[SevenNet-0 (machine-learned potential)] tetragonal Co₃Al₄ [I4/mmm], +1.5% (001) biaxial strain, out-of-plane dimension fixed: energy difference ΔE with respect to the unstrained lattice = 4.183 meV per atom, mean biaxial stress (tension positive) = 3.542 GPa
[r2SCAN] Ca2Co2O5 [P4/mmm] (remark: not the ground state): ρ = 4.564 g cm⁻³, nearest-neighbor distance averaged over all atoms = 2.017 Å, lattice parameter a = 3.711 Å, mean distance d_avg of the 5 nearest atoms from the Co site = 1.876 Å
[HSE06] Pb2Sn4CdHgTe8 [Fmmm]: computed bandgap = 0.00 eV
[PET-MAD-S 1.6+D3(BJ) (machine-learned potential)] triclinic C₁₁H₆ClO₃P [P-1], under 1.5 GPa (remark: without LO-TO splitting): highest optical phonon frequency at Γ = 3271 cm-1
[r2SCAN] tetragonal TiNi₂Ga [P4/mmm], biaxial ε∥ = -1.6%, (001) plane: density of states N(E) averaged over approximately EF ± 0.2 eV = 0.732 states/eV per atom, average band velocity magnitude at EF = 3.316 10⁵ m/s, energy difference ΔE with respect to the unstrained lattice = 4.090 meV per atom, mean biaxial stress (tension positive) = -3.033 GPa
[r2SCAN] tetragonal Rb₂SeCl₄Br₂ [I4/mmm], same cell size and shape as Rb₂SCl₄Br₂: harmonic mean of the directional hole effective masses = 1.364 m_e
[r2SCAN] Cr8Ru [I4/mmm]: lattice parameter a = 8.549 Å, unit-cell parameter c = 2.845 Å, ρ = 8.258 g cm⁻³, nearest-neighbor distance averaged over all atoms = 2.411 Å
[HSE06] Cs2HfBr5I [I4mm], +2% biaxial strain in the (110) plane, other dimensions held (remark: doubtful): electron band mass = 1.62 m_e
[SOGGA11] tetragonal MgMn₂Al₅ [I4/mmm]: density of states N(E) averaged over approximately EF ± 0.4 eV = 0.588 states/eV per atom, max. atomic spin moment ms = 1.964 μB
[r2SCAN+rVV10] hexagonal VPb₂ [P6₂22] (remark: not the ground state): volume = 24.4 A^3/atom
[MACE-MPA-0 (machine-learned potential)] cubic Sn₃ZrO [Pm-3m] (remark: without LO-TO splitting): highest optical phonon frequency at Γ = 245 cm-1
[SOGGA] Mo4Au3O12 [Im-3], +1% biaxial strain in the (001) plane: density of states N(E) averaged over approximately EF ± 0.4 eV = 0.302 states/eV per atom
[HSE06] tetragonal Mg₄SSeTe₂ [P-4m2]: computed bandgap = 2.69 eV
[PET-MAD-S 1.6 (machine-learned potential)] In2Al3AsBi4 [R3m] (remark: without LO-TO splitting): highest optical phonon frequency at Γ = 346 cm-1
[r2SCAN] orthorhombic In₃Ga₅Sb₅As₃ [Pmm2], biaxial ε∥ = +1.5%, (100) plane: lattice parameter a = 4.287 Å, cell length b = 4.401 Å, unit-cell parameter c = 24.92 Å, ρ = 5.392 g cm⁻³, nearest-neighbor distance averaged over all atoms = 2.638 Å, shortest center-to-vertex distance in the Ga coordination polyhedron = 2.542 Å
[vdW-DF-cx] trigonal CuNi₂InSb [P3m1]: density of states N(E) averaged over approximately EF ± 0.2 eV = 0.373 states/eV per atom
[MGGAC] orthorhombic In₄AlP₄Sb [Imm2], under 4 GPa: electron band mass = 0.21 m_e
[r2SCAN] wurtzite MgTe: volume = 33.7 A^3/atom; vs expt.: volume 33.00 Å³/atom (diffraction)
[r2SCANh] monoclinic Al₂Te₂S₃ [C2/m]: computed bandgap = 1.39 eV
[PBEsol] hexagonal VMnCo₆ [P-6m2]: volume = 10.1 A^3/atom
[rev-vdW-DF2] trigonal Nb₂MoS₂Se₄ [P3m1], uniaxially strained by -1.2% along [11-20]: lattice parameter a = 3.348 Å, unit-cell parameter c = 19.62 Å, ρ = 5.817 g cm⁻³, nearest-neighbor distance averaged over all atoms = 2.537 Å, shortest center-to-vertex distance in the S coordination polyhedron = 2.446 Å, first-shell S bond distance (max.) = 2.461 Å
[AM05] trigonal AlGaN₂ [P3m1]: volume = 11.0 A^3/atom
[PBEsol] cubic In₇Te [Fm-3m], uniaxially strained by +0.8% along [111] (remark: doubtful: the k-mesh, or the interpolation on it, may be too coarse): volume = 26.8 A^3/atom
[HSE06+D3(BJ)] orthorhombic V₂TiReS₈ [Amm2] (remark: doubtful: it includes the strain energy of another functional's geometry): energy relative to the Pmm2 ordering with 57% unlike pairs = 18.66 meV per atom